{"compound": "YInN2", "space_group": "P4/mmm", "method": "r2SCAN meta-GGA", "VRH shear modulus G [GPa]": 111.5, "aggregate Young's modulus Y (VRH) [GPa]": 274.1, "elastic tensor component C11 [GPa]": 328.4, "elastic tensor component C12 [GPa]": 73.67, "elastic tensor component C13 [GPa]": 103.6, "elastic tensor component C33 [GPa]": 302.0}
{"compound": "WSe3", "space_group": "P4/ncc", "system": "-1% biaxial strain in the (001) plane", "method": "r2SCAN+D3(BJ)", "length of lattice vector a [Å]": 6.113, "c-axis length [Å]": 12.13, "crystallographic density D_x [g/cm³]": 6.168, "average nearest-neighbour interatomic distance [Å]": 2.339, "min. W–1NN distance [Å]": 2.238, "maximum first-shell W–neighbour separation r_max [Å]": 2.440}
{"compound": "α-rhodium sesquioxide", "method": "DFT (PBE)", "mean atomic volume [Å^3/atom]": 10.9}
{"compound": "hexagonal Pb₃NiZr₅", "space_group": "P6₃/mcm", "method": "DFT (PBE)", "net magnetization [μB per atom]": 0.00}
{"compound": "ZrTa3C4", "space_group": "C2/m", "system": "+0.5% biaxial strain in the (001) plane", "method": "r2SCAN meta-GGA", "mean atomic volume [Å^3/atom]": 11.6}
{"compound": "trigonal Ge₂Y₂Te₅", "space_group": "P3̄m1", "system": "+3% biaxial strain in the (0001) plane", "method": "rev-vdW-DF2", "length of lattice vector a [Å]": 4.425, "c-axis length [Å]": 17.01, "crystallographic density D_x [g/cm³]": 5.534, "average nearest-neighbour interatomic distance [Å]": 3.020, "min. Ge–1NN distance [Å]": 3.032, "maximum first-shell Ge–neighbour separation r_max [Å]": 3.068}
{"compound": "orthorhombic SbB₂N₃", "space_group": "Amm2", "system": "on the lattice of AlB2N3", "method": "DFT-LDA", "density of states N(E) averaged over approximately E_F ± 0.4 eV [states/eV per atom]": 0.407}
{"compound": "monoclinic Ge₃Sn₃N₈", "space_group": "Cc", "method": "r2SCAN meta-GGA", "ΔH_f [eV/atom]": 0.05}
{"compound": "cubic FeBaO₃", "space_group": "Pm3̄m", "system": "+1% biaxial strain in the (001) plane, other dimensions held", "method": "r2SCAN meta-GGA", "density of states N(E) averaged over approximately E_F ± 0.2 eV [states/eV per atom]": 0.135, "near-E_F spin polarization [%]": 58.68, "largest single-site spin moment (m_max) [μB]": 3.428}
{"compound": "hexagonal titanium", "space_group": "P6/mmm", "method": "DFT (PBEsol)", "remark": "doubtful: the average over energy may be far from the value at the Fermi level itself, and can even change the other way", "density of states N(E) averaged over approximately E_F ± 0.2 eV [states/eV per atom]": 0.958}
{"compound": "rhombohedral octalithium plumbate", "space_group": "R3̄", "system": "+6.75% shear strain between [1-100] and [0001]", "method": "DFT (PBEsol)", "average nearest-neighbour interatomic distance [Å]": 1.926, "min. Li–1NN distance [Å]": 1.852, "maximum first-shell Li–neighbour separation r_max [Å]": 2.139}
{"compound": "ZrHfSiGeTe₈", "system": "ultrathin sheet, +2% uniaxial strain along a shortest lattice vector", "method": "DFT (PBE)", "length of lattice vector a [Å]": 4.086, "b [Å]": 11.01, "average nearest-neighbour interatomic distance [Å]": 2.732, "thickness d from the bottommost to the topmost atom [Å]": 7.366, "min. Te–1NN distance [Å]": 2.639, "maximum first-shell Te–neighbour separation r_max [Å]": 3.019}
{"compound": "Mg2Pb", "space_group": "P-3m1", "method": "PET-MAD-S 1.6 (machine-learned potential)", "ΔH_f [eV/atom]": -0.02, "experimental value": "Mg2Pb (fluorite, Fm-3m): formation enthalpy -52.7 kJ/mol (298 K)"}
{"compound": "hexagonal ReMoTe₄", "space_group": "P6̄m2", "method": "DFT-LDA", "remark": "doubtful: it includes the strain energy of another functional's geometry", "ΔH_f [eV/atom]": -0.04}
{"compound": "PbFeF4", "space_group": "I4/mcm", "method": "PBE+U", "ΔH_f [eV/atom]": -2.59}
{"compound": "TaMoP2Cl2", "space_group": "P-6m2", "system": "at 1 GPa", "method": "PBE+D3(BJ)", "length of lattice vector a [Å]": 3.076, "c-axis length [Å]": 12.47, "crystallographic density D_x [g/cm³]": 6.657, "average nearest-neighbour interatomic distance [Å]": 2.485, "min. P–1NN distance [Å]": 2.454, "maximum first-shell P–neighbour separation r_max [Å]": 2.454}
{"compound": "monoclinic Ge₂Si₃", "space_group": "C2/m", "system": "+2% biaxial strain in the (001) plane, other dimensions held", "method": "GFN1-xTB (tight binding)", "conduction-band effective mass [m_0]": 0.29}
{"compound": "cubic cobalt monogermanide", "method": "PW91", "remark": "doubtful: it includes the strain energy of another functional's geometry", "energy relative to the C2/m phase [meV per atom]": 20.69}
{"compound": "monoclinic Mo₃WO₈", "space_group": "P2/m", "method": "DFT-LDA", "ΔH_f [eV/atom]": -2.38}
{"compound": "monoclinic Ru₂GeSi", "space_group": "P2₁", "system": "+1.5% biaxial strain in the (001) plane", "method": "PET-OMat-S (machine-learned potential)", "remark": "without LO-TO splitting", "ω_max(Γ) [cm⁻¹]": 404}
{"compound": "FePS3", "space_group": "C2/m", "method": "rev-vdW-DF2", "remark": "not the ground state", "mean atomic volume [Å^3/atom]": 18.8, "experimental value": "volume 19.57 Å³/atom (diffraction)"}
{"compound": "zincblende magnesium sulphide", "method": "DFT (PBEsol)", "orientationally averaged electronic relative permittivity ε_r,∞": 4.117, "long-wavelength index of refraction (isotropic average)": 2.029, "extraordinary minus ordinary refractive index": 0.000, "experimental value": "MgS (B1, Fm-3m): refractive index 2.271 (at 589 nm); MgS (rock-salt, Fm-3m): electronic permittivity 5.11"}
{"compound": "hexagonal AlCrZn₄O₇", "space_group": "P6₃/mmc", "method": "PBE+U", "net magnetization [μB per atom]": 0.23}
{"compound": "monoclinic Nb₃Ta₂P₅", "space_group": "C2/m", "method": "PET-OMat-S (machine-learned potential)", "ΔH_f [eV/atom]": -0.55}